Simulation summary

Formula; Space group; System; lab value; Functional; Remark; Result
Ga4AlP2As3; Imm2, no. 44; -; -; PBEsol; -; lowest optical phonon at the zone centre (negative if imaginary) 60.64 cm⁻¹
VRe; P2_1/m, no. 11; +3% shear deformation between [010] and [100]; -; MVS; -; "density of states within about 0.2 eV of the Fermi level 0.522 states/eV per atom; mean Fermi velocity 5.337 10⁵ m/s"
Ir2SnB2; I4/mmm, no. 139; -; -; r2SCAN; -; "density 13.44 g/cm³; mean distance to the nearest neighbour 2.298 Å; lattice constant a 3.279 Å; mean distance from the Sn site to its 8 nearest neighbours 2.815 Å"
WCrSi4C6; P3m1, no. 156; +0.8% biaxial strain parallel to (0001); -; MS0; -; net magnetic moment 0.2 μB per atom
ReB3; R-3m; -1.5% biaxial strain in the (0001) plane; -; r2SCAN; -; "lattice constant a 5.098 Å; lattice constant c 9.532 Å; density 10.15 g/cm³; mean distance to the nearest neighbour 1.817 Å; shortest distance from B to its first shell of neighbours 1.678 Å; longest distance from B to its first shell of neighbours 1.742 Å"
Ag5BiO5; C2/m; -; -; r2SCAN; -; volume 15 Å³ per atom
C26H34N4; P-1, no. 2; pressurized to 1 GPa; -; HSE06+D3; -; computed band gap 2.4 eV
CaCuAs; I4_1md, no. 109; -; -; rMS-RPBEl; -; formation energy -0.7 eV per atom
pyrochlore Lu2V2O7; Fd-3m, no. 227; ferromagnetic configuration; Lu2V2O7 (Fd-3m): ordered moment 0.95 μB (powder, for V, 5 K, SQUID saturation moment per V); r2SCAN+rVV10; -; "density of states within about 0.4 eV of the Fermi level 0.234 states/eV per atom; spin polarisation near the Fermi level 99.98 %; largest spin moment on one atom 1.007 μB"
Mg2In6N; Fm-3m; -; -; PBEsol; -; lowest optical phonon at the zone centre (negative if imaginary) 27.06 cm⁻¹
V3Se4; P-1, no. 2; -; V3Se4 (C2/m): volume 18.24 Å³/atom (diffraction); PBEsol; -; volume 17 Å³ per atom
MgCd2Hg2Se5; R3m, no. 160; -; -; EV93; -; mean electron effective mass 0.07 electron masses
Ba2FeNbO6; P4/mmm; P4/mmm order with 67% unlike pairs; -; mBEEF; -; largest spin moment on one atom 4.139 μB
ZnSnGePAs; P1, no. 1; -; -; HSE06; -; volume 22 Å³ per atom
SrPtF6; Fm-3m; +1.5% biaxial strain in the (001) plane; -; SevenNet-0 (machine-learned potential); -; volume 21 Å³ per atom
Sr2CaIrS6; P2_1/c, no. 14; -; -; PBEsol; -; lowest optical phonon at the zone centre (negative if imaginary) -44.30 cm⁻¹
Hf2Sn3S6Se4; P3m1; at 1 GPa; -; LDA; -; hole mass (harmonic mean over directions) 0.291 m_e
Zr3NiO; Cmcm; -; -; MACE-MPA-0 (machine-learned potential); -; volume 17 Å³ per atom
WRe2S2Se4; Cm; -; -; HSE06+D3(BJ); -; computed smallest direct gap 1.002 eV
B2 CoGa; Pm-3m, no. 221; pressurized to 10 GPa; -; r2SCAN+SOC; -; computed band gap 0.0 eV
WNb3C2N2; P3m1, no. 156; -; -; PBEsol; -; formation energy -0.7 eV per atom
Nb6FeSb2; P-62m, no. 189; -; -; PBEsol+DMFT; -; "largest lasting moment of a d shell in the paramagnet 0.172 μB; largest instantaneous moment of a d shell 1.797 μB; mass enhancement of the quasiparticles 1.156"
CsCl-type CoSi; -; +1.6% strain along [001], no Poisson relaxation; -; N12; -; "density of states within about 0.2 eV of the Fermi level 0.908 states/eV per atom; mean Fermi velocity 2.587 10⁵ m/s; spin polarisation near the Fermi level -52.43 %; largest spin moment on one atom 0.487 μB; energy relative to the unstrained cell 0.780 meV/atom; uniaxial stress, positive in tension 2.696 GPa"
KInF3; R3, no. 146; -; -; r2SCAN0; -; computed smallest direct gap 5.562 eV
Hf5Ga3; P63/mcm; -0.8% biaxial strain in the (0001) plane; unstrained Hf5Ga3 (P63/mcm): a = 7.962, c = 5.677 Å (diffraction); r2SCAN; -; "lattice constant a 7.879 Å; lattice constant c 5.702 Å; density 11.94 g/cm³; mean distance to the nearest neighbour 2.734 Å; shortest distance from Ga to its first shell of neighbours 2.708 Å; longest distance from Ga to its first shell of neighbours 3.310 Å"
Hg5ZnS4TeSe; Pm, no. 6; pressurized to 1 GPa; -; Stillinger-Weber (force field); -; volume 26 Å³ per atom
Ti4Pt5Pd; P4/mmm; -; -; PBEsol; -; lowest optical phonon at the zone centre (negative if imaginary) 44.29 cm⁻¹
C6H7N3O3; P2_1/c, no. 14; biaxially strained by +1.6% in the (001) plane, cell otherwise fixed; -; r2SCAN; doubtful; mean electron effective mass 4.44 electron masses
Fe4Ga3Si; Im-3m, no. 229; -; -; r2SCAN; -; "density 7.881 g/cm³; mean distance to the nearest neighbour 2.507 Å; lattice constant a 5.790 Å; mean distance from the Ga site to its 8 nearest neighbours 2.507 Å"
Bi2O3; P31c; -1.2% biaxial strain in the (0001) plane; unstrained Bi2O3 (phase not stated): band gap 2.8 eV (300 K, direct); DSH; -; computed band gap 2.7 eV
AgAlGeO4; I-4, no. 82; biaxially strained by +2.4% in the (001) plane, cell otherwise fixed; -; PBEsol; -; mean electron effective mass 0.52 electron masses
BaYMn4P4; P4/mmm; -; -; PBEsol+SOC; -; net magnetic moment 0.5 μB per atom